Formula, Space group, System, lab value, Theory, Remark, Result
ordered Hf₀.₅Zr₀.₅O₂, Cmmm, -, -, PBE, -, calculated band gap 3.70 eV
NiSi, P4/mmm, -, -, r2SCAN, -, density of states N(E) averaged over approximately EF ± 0.4 eV 0.294 states/eV per atom
Co₃Au₃PdZn, P4mm, at the lattice parameters of Co₃Pt₃PdZn, -, AM05, -, net magnetization 0.66 μB per atom
CdI2-type FeBr₂, -, "uniaxially strained by +1% along [11-20], zero transverse strain", unstrained FeBr2 (P-3m1): ordered moment = 3.9 μB (for Fe), LDA, -, density of states N(E) averaged over approximately EF ± 0.2 eV 0.885 states/eV per atom; mean Fermi speed 1.193 10⁵ m/s; spin polarization near the Fermi level -99.99 %; maximum local spin moment 3.478 Bohr magnetons; elastic strain energy 0.695 meV atom⁻¹; stress along the uniaxial loading direction (positive for tension) 0.820 GPa
K₃P, P6₃/mmc, +3.6% [1-100]/[0001] shear strain, -, PBE, doubtful: the gap is so narrow that the bands may be inverted, electron effective mass m* 0.11 m_e
L12 Pd₃Fe, -, -, "C11 = 206 GPa (L12 ordered (Cu3Au type), 80 K)", PBEsol, -, density of states N(E) averaged over approximately EF ± 0.2 eV 0.923 states/eV per atom; spin polarization near the Fermi level -50.61 %; modulus of rigidity (Hill average) 78.50 GPa; VRH Young's modulus 208.3 GPa; stiffness matrix element C11 263.4 GPa; stiffness matrix element C12 168.3 GPa
W, -, -, "C44 = 157 GPa (single crystal, 298 K), Poisson's ratio = 0.28 (polycrystal, 295 K), longitudinal speed of sound = 5.15 km/s, transverse speed of sound = 2870 m/s (bcc), Debye temperature = 400 K (bcc)", LAK, -, stiffness matrix element C44 139.8 GPa; ν_VRH 0.286; longitudinal acoustic velocity (polycrystalline average) 5.200 km/s; polycrystalline transverse sound velocity 2.845 km/s; elastic-constant Debye temperature TD 373.6 K
ZrPtS₄, C2/m, -, -, PET-OMat-S+D3(BJ) (machine-learned potential), -, formation energy per atom -0.97 eV/atom
Ru₃Cu, P-6m2, -, -, PBEsol, -, lowest optical phonon frequency at Γ (imaginary shown as negative) 104.0 1/cm
ordered AlP₀.₂₅As₀.₅Sb₀.₂₅, Pm, -, -, PBE, -, average of the 4 shortest interatomic distances from the Al site 2.514 Å
Mn₂PtNi, Pmmm, -, -, PBEsol, -, formation energy per atom -0.05 eV/atom
Ga₂TiO₅, C2/c, uniaxial strain ε = +0.8% along [010], -, PET-MAD-S 1.6 (machine-learned potential), -, elastic strain energy 0.479 meV atom⁻¹; stress along the uniaxial loading direction (positive for tension) 1.971 GPa
TiO₂-II, -, uniaxial strain ε = -1% along [001], "unstrained TiO2 (anatase, I41/amd): hole mass = 0.8 m_e", GFN1-xTB (tight binding), -, reciprocal of the direction-averaged inverse hole effective mass 1.067 m_e; elastic strain energy 0.627 meV atom⁻¹; stress along the uniaxial loading direction (positive for tension) -2.289 GPa
Pb2ZrHfO6, P4/mmm, -, -, SevenNet-0 (machine-learned potential), -, lowest optical phonon frequency at Γ (imaginary shown as negative) -127.9 1/cm
Fe₂RuPd₂Ni₃, Pmm2, (010) in-plane biaxial strain of -1.5%, -, PBE, -, density of states N(E) averaged over approximately EF ± 0.2 eV 1.081 states/eV per atom; spin polarization near the Fermi level -8.70 %; maximum local spin moment 3.011 Bohr magnetons; elastic strain energy 5.099 meV atom⁻¹; average of the two in-plane principal stresses (tension taken as positive) -4.141 GPa
CoRuAl₂, P4/mmm, uniaxial strain ε = -3% along [001], -, MACE-MPA-0 (machine-learned potential), -, lowest optical phonon frequency at Γ (imaginary shown as negative) 169.5 1/cm